DFT results

Ni12Co3V in P4/mmm | r²SCAN | average volume per atom 10.7 A^3/atom
C22H8I2O2 in P21/c | r2SCAN+rVV10 | average volume per atom 11.2 A^3/atom
PaCr2CuO8 in I-4m2 | r2SCAN+U | average volume per atom 12.7 A^3/atom
TlInGeF6 in P3m1 | r²SCAN | average volume per atom 16.1 A^3/atom
V6GeAs in Pm-3 | r²SCAN | average volume per atom 13.2 A^3/atom
CuRhY in P-6m2 | r²SCAN | average volume per atom 18.6 A^3/atom
CrCsP2OS6 in C2 | r2SCAN+rVV10 | average volume per atom 24.9 A^3/atom
Ag3MoI2Br6 in C2/m | r2SCAN+U+rVV10 | average volume per atom 28.4 A^3/atom
CoSrNaH6 in F-43m | r²SCAN | average volume per atom 10.5 A^3/atom
Nb2Cs3OCl10 in I4/mmm | r2SCAN+rVV10 | average volume per atom 30.3 A^3/atom
IrPtSr2O6 in C2/m | r²SCAN | average volume per atom 13.6 A^3/atom
CaPdSn3 in I4mm | r²SCAN | average volume per atom 25.5 A^3/atom
Y2Ti4Ga3C3 in C2/c | r²SCAN | average volume per atom 15.1 A^3/atom
Ta6Mo5Ga in Immm | r²SCAN | average volume per atom 16.6 A^3/atom
Hg2PbRb2Se4 in C2/m | r2SCAN+rVV10 | average volume per atom 30.7 A^3/atom
Sc6OsO12 in R-3 | r²SCAN | average volume per atom 11.3 A^3/atom
Sn2Ti6S in P-62m | r²SCAN | average volume per atom 17.2 A^3/atom
Cd2SrCs2S4 in C2/m | r2SCAN+rVV10 | average volume per atom 29.9 A^3/atom
Sn2Nb3ZrC2 in P3m1 | r²SCAN | average volume per atom 16.4 A^3/atom
Tm3Sr4LiSe8 in R-3m | r2SCAN+rVV10 | average volume per atom 25.7 A^3/atom
Al3HoPb2O8 in Pn-3m | r²SCAN | average volume per atom 15.0 A^3/atom [lab value: volume 14.91 Å³/atom (diffraction)]
defect chalcopyrite zinc indium telluride | r2SCAN+rVV10 | average volume per atom 33.4 A^3/atom
RbFrTe4 in P4/mmm | r2SCAN+rVV10 | average volume per atom 41.5 A^3/atom
InZnIrCa in C2/m | r²SCAN | average volume per atom 20.9 A^3/atom